Calculated properties

PBE run on Re2Cr (P-3m1) finished: cell parameter a = 2.728 Å, c lattice constant = 6.561 Å, mass density = 16.67 g/cc, mean nearest-neighbour distance = 2.653 Å, minimum distance from Cr to its nearest neighbors = 2.653 Å, distance from chromium to the furthest atom in its first coordination sphere = 2.728 Å
PBEsol run on ZrSi2N4 (R3m), +1.2% isotropic strain within the (0001) plane finished: cell parameter a = 5.793 Å, mass density = 4.628 g/cc, mean nearest-neighbour distance = 1.869 Å, distance from nitrogen to the furthest atom in its first coordination sphere = 2.158 Å
PBE run on ScGaN2 (P4/mmm), at 12 GPa finished: cell parameter a = 3.062 Å, c lattice constant = 4.353 Å, mass density = 5.806 g/cc, mean nearest-neighbour distance = 2.165 Å, minimum distance from Ga to its nearest neighbors = 2.165 Å, distance from gallium to the furthest atom in its first coordination sphere = 2.177 Å
PBE run on Ni4Si2P (Pnma) finished: cell parameter a = 4.927 Å, b-axis lattice constant = 3.702 Å, c lattice constant = 17.72 Å
r²SCAN+rVV10 run on GeSi3C4 (Pmm2), at 4 GPa finished: cell parameter a = 2.579 Å, b-axis lattice constant = 2.818 Å, c lattice constant = 11.97 Å, mass density = 3.913 g/cc, mean nearest-neighbour distance = 1.860 Å, minimum distance from C to its nearest neighbors = 1.545 Å
PBEsol run on α-lithium gallate finished: cell parameter a = 2.916 Å, c lattice constant = 14.43 Å, mass density = 5.094 g/cc, mean nearest-neighbour distance = 2.038 Å, minimum distance from Ga to its nearest neighbors = 2.004 Å, distance from gallium to the furthest atom in its first coordination sphere = 2.004 Å [expt.: a = 2.911, c = 14.466 Å (powder); LiGaO2 (orthorhombic, class 2mm, Pna21): density = 4.19 g/cm³]
PBEsol run on K2Li2AsBr (R3m), at 2 GPa finished: cell parameter a = 4.908 Å, c lattice constant = 25.11 Å, mass density = 2.348 g/cc, mean nearest-neighbour distance = 2.804 Å, minimum distance from Br to its nearest neighbors = 3.053 Å, distance from bromine to the furthest atom in its first coordination sphere = 3.188 Å
PBE run on corundum-type titanium(III) oxide finished: cell parameter a = 5.105 Å, c lattice constant = 14.02 Å, mass density = 4.525 g/cc, mean nearest-neighbour distance = 2.022 Å, minimum distance from O to its nearest neighbors = 2.022 Å, distance from oxygen to the furthest atom in its first coordination sphere = 2.081 Å [expt.: a = 5.149, c = 13.642 Å (corundum, 298 K), density = 4.6 g/cm³ (trigonal)]